Simulation summary

According to DFT-PBE, Co4SnP (P-6m2, No. 187) (under 4 GPa) has a V/N of 11.9 Å³/atom.
According to EAM (force field), awaruite (Ni3Fe) (+2% biaxial (001) strain at constant perpendicular cell length) has an E_strain of 8.852 meV atom⁻¹ and a half-trace of the in-plane stress tensor (compression negative) of 6.020 GPa.
According to DFT (LDA), orthorhombic perovskite BaPbO3 (+1% strain applied along the [100] axis) (remark: doubtful: the gap is so narrow that the bands may be inverted) has a reciprocal of the direction-averaged inverse hole effective mass of 1.687 m_0.
According to DFT-PBE, NbSi4C5 (I-4m2) (+1% uniaxial strain along [001]) has a mean transverse strain ε_trans of -0.298 %.
According to DFT-PBEsol, Zr2VRu3Si3 (Amm2, No. 38) (+1.5% strain applied along the [001] axis) has a first-shell Si bond distance (max.) of 2.769 Å and a mean transverse strain ε_trans of -0.482 %.
At the r²SCAN+rVV10 level, AlBN2 (P-3m1) shows a lattice parameter along the a axis of 2.856 Å, a cell parameter along the c axis of 13.93 Å, a D_calc of 2.220 g/cm3 and an average nearest-neighbour interatomic distance of 1.649 Å.
According to LDA (VWN), a sheet of PbSnSe3 (+1.2% uniaxial strain in its plane, at right angles to a shortest lattice vector) has a N(E) within ~0.2 eV of EF of 0.380 states/eV per atom.
At the optB88-vdW level, InTe (R3m, No. 160) shows an elastic tensor component C44 of 7.95 GPa and a Poisson's ratio (Hill) of 0.270.
At the DFT-PBE level, SrCaO2 (R-3m, No. 166) shows a calculated minimum direct band gap of 3.687 eV.
At the DFT (LDA) level, Na4IrO4 (I4/m) (-3.6% uniaxial strain along [110], other dimensions held) shows a magnetization M of 0.27 Bohr magnetons per atom.
At the PW91 level, InGaAl2O6 (R3, No. 146) shows an average electron effective mass of 0.31 m_0.
At the mBJ level, Pb2ZrTiO6 (Pmm2, No. 25) shows a calculated minimum direct band gap of 3.374 eV.
According to LAK, TiWAl (Fmm2, No. 42) (-2.4% strain applied along the [010] axis) has a N(E) within ~0.2 eV of EF of 0.746 states/eV per atom.
In the lab, NaMgAs (P4/nmm) at ambient pressure shows a = 4.422, c = 7.138 Å (diffraction). According to DFT-PBEsol, NaMgAs (P4/nmm, No. 129) (under 2 GPa) has a lattice parameter along the a axis of 4.302 Å, a cell parameter along the c axis of 7.003 Å, a D_calc of 3.132 g/cm3, an average nearest-neighbour interatomic distance of 2.733 Å, a shortest center-to-vertex distance in the Na coordination polyhedron of 2.889 Å and a first-shell Na bond distance (max.) of 3.581 Å.
At the rev-vdW-DF2 level, GeBi2Sb2Se7 (P3m1, No. 156) (remark: doubtful: the gap is so narrow that the bands may be crossed or inverted) shows a calculated E_gap of 0.08 eV.
According to DFT-PBE, rock-salt VC (Fm-3m, No. 225) (remark: without LO-TO splitting) has an ω_max(Γ) of 542 cm-1.
According to DFT-PBEsol, KSb2 (Fd-3m, No. 227) (same cell size and shape as KBi2) (remark: doubtful) has a N(E) within ~0.2 eV of EF of 0.827 states/eV per atom.
At the PET-OMAD-S (machine-learned potential) level, CsBrF (I4/mmm, No. 139) (biaxially strained by +1.5% in the (001) plane) shows an E_strain of 1.356 meV atom⁻¹ and a half-trace of the in-plane stress tensor (compression negative) of 0.446 GPa.
According to PBE+D3(BJ), Mo2S3Se (P3m1, No. 156) (-0.5% strain applied along the [1-100] axis) has a mean transverse strain ε_trans of 0.091 %.
At the rev-vdW-DF2 level, Hf2VNbSi4 (Pmmm) shows a V/N of 16.0 Å³/atom.
According to DFT-HSE06, In2SeS (R3m, No. 160) has a calculated minimum direct band gap of 1.227 eV.
At the DFT-PBEsol level, Cs2HfCl6 (Fm-3m) shows a Poisson's ratio (Hill) of 0.277, a polycrystalline longitudinal sound velocity of 2.433 km s⁻¹, a shear sound speed (polycrystalline) of 1.352 km s⁻¹ and a θD from the mean sound velocity of 144.2 K.
According to MACE-MPA-0 (machine-learned potential), SnGeSeTe (R3m, No. 160) (under uniaxial strain of +3% in the [0001] direction, other dimensions fixed) has a min. optical phonon freq. at Γ (imag. as negative) of 52.88 cm-1.
At the PET-MAD-S 1.6+D3(BJ) (machine-learned potential) level, GeSn3S5Se3 (Pm) (+0.8% biaxial strain in the (001) plane) shows a V/N of 23.4 Å³/atom.
At the DFT-PBE level, MgCdZn2O4 (Amm2, No. 38) (+0.75% strain applied along the [010] axis) shows a lattice parameter along the a axis of 3.345 Å, a unit-cell edge length b of 8.054 Å, a cell parameter along the c axis of 8.358 Å, a D_calc of 4.889 g/cm3, an average nearest-neighbour interatomic distance of 2.016 Å and a shortest center-to-vertex distance in the Cd coordination polyhedron of 2.150 Å.
As measured, SiC (3C, F-43m) has a smallest direct gap of 6.0 eV (298 K). According to PBEsol0, 4H-SiC has a calculated minimum direct band gap of 5.098 eV.
In experiments on PbS (Fm-3m), the band gap is 0.41 eV (direct). According to GW (G0W0 from PBE), galena (PbS) (Fm-3m) has a calculated E_gap of 0.79 eV.
At the DFT-PBEsol level, MgCdCu2O4 (Pm) (Pm order with 62% unlike pairs) shows a magnetization M of 0.20 Bohr magnetons per atom.
Experiment gives unstrained NiO (Fm-3m) a volume of 9.12 Å³/atom (diffraction). According to rigid-ion Morse (force field), NiO (Fm-3m, No. 225) (biaxially strained by -1.6% in the (110) plane) (remark: not the ground state) has a V/N of 9.0 Å³/atom.
At the PBE+U level, Rb5Fe2NiO6 (I-42d, No. 122) shows a highest spin magnetic moment among all atomic sites of 3.580 μ_B.
At the PET-OMat-S (machine-learned potential) level, GeSi3O8 (P3, No. 143) (-1.5% strain applied along the [1-100] axis) shows a V/N of 15.7 Å³/atom.
According to PET-OMat-S (machine-learned potential), CoNi2Pd (I-4m2) has an elastic tensor component C44 of 106.8 GPa, a Poisson's ratio (Hill) of 0.298, a polycrystalline longitudinal sound velocity of 5.344 km s⁻¹, a shear sound speed (polycrystalline) of 2.869 km s⁻¹ and a θD from the mean sound velocity of 416.4 K.